Computed values

At the hybrid DFT (HSE06) level, ordered In$_{0.8}$Al$_{0.2}$P [I$\bar{4}$m2] shows a calculated minimum vertical band gap of 1.830 eV. Experimentally, In0.8Al0.2P (P63mc) has a band gap of 1.8 eV (nanostructure, 300 K, broad cathodoluminescence peak assigned to the shell). According to DFT (r2SCAN), CaOsRuO$_6$ [P312] (on the lattice of SrOsRuO6) (remark: doubtful: the cells may be in different spin or electronic states, so their differences needn't come from the stated change; without LO-TO splitting) has a highest optical phonon frequency at Γ of 622 cm^-1.